DFT results

MgBC(11-20) surface (P-6m2, No. 187) (slab thickness = 7.1 Å) was studied in PBE+D3(BJ), where its calculated band-gap energy equals 0.00 eV.
wurtzite CdTe(11-20) surface (slab thickness = 11.7 Å) was studied in PBE0@PBE, where its calculated band-gap energy equals 2.75 eV. When CdTe (P63mc) is measured, the band gap is 1.47 eV (film, UV-Vis absorption).
Within GLLB-SC, Bi2O2Se(101) surface (I4/mmm, No. 139) (slab thickness = 11.2 Å) is found to have a calculated band-gap energy of 2.86 eV.
SnSi2O6 (C222) was studied in optB86b-vdW, where its calculated band-gap energy equals 3.30 eV.
Within HSE06@PBE, Rb2AgInCl6 double perovskite is found to have a calculated band-gap energy of 2.31 eV.
Within PBE0@PBE, an isolated sheet of Bi2Te3 (bismuth telluride) (R-3m, No. 166) (1 ML) is found to have a calculated band-gap energy of 2.16 eV. Measurements on Bi2Te3 (rhombohedral tetradymite, R-3m) find a band gap of 0.14 eV (film, 10 layers, 300 K, ARPES).
Within LDA, Sr3ZrTi2O9 (strontium zirconium titanium oxide) (Cmmm, No. 65) is found to have a calculated band-gap energy of 2.11 eV.
The (010) facet of LaTaO4 (lanthanum tantalum oxide) (P2/c, No. 13) (slab thickness = 17.0 Å) was studied in r2SCAN, where its calculated band-gap energy equals 4.40 eV.
Within r2SCAN+D3(BJ)-ATM, the (010) facet of SrCaZn4P4 (strontium calcium zinc phosphide) (C2/m, No. 12) (slab thickness = 6.0 Å) is found to have a calculated band-gap energy of 1.07 eV.
Within optB88-vdW, an isolated sheet of P-Cu2WS4 (1 ML) is found to have a calculated band-gap energy of 1.63 eV. As measured, bulk Cu2WS4 (I-42m) has a band gap of 2.1 eV (powder, diffuse reflectance).
beta-TaNO(001) surface (slab thickness = 5.1 Å) was studied in PBE, where its calculated band-gap energy equals 1.83 eV. In experiments on bulk TaNO (P21/c), the band gap is 2.5 eV.
Zn5S2Se2Te(100) surface (I-4m2, No. 119) (slab thickness = 8.1 Å) was studied in PBE, where its calculated band-gap energy equals 1.49 eV.
A sheet of MoS2 was studied in PBE, where its calculated band-gap energy equals 1.66 eV.
Within PBE, HfZr2Ti5N4 (hafnium zirconium titanium nitride) (Amm2, No. 38) is found to have a calculated band-gap energy of 0.00 eV.
Hf2ZrS4Te2 (C2/m, No. 12) was studied in HSE06@PBE, where its calculated band-gap energy equals 0.83 eV.
Within PW91, Nb4C3N2 (C2/m, No. 12) is found to have a calculated band-gap energy of 0.00 eV.